First-principles data

holmium nickel oxide perovskite in #62 by PBE+U -> mean atomic volume 10.9 Å³ per atom [experiment: volume 10.60 Å³/atom (diffraction)]
hexagonal molybdenum monophosphide, (0001)-plane biaxial strain: +2.4% by DFT-PBEsol -> mean atomic volume 14.6 Å³ per atom [experiment: unstrained MoP (P-6m2): volume 14.35 Å³/atom (diffraction)]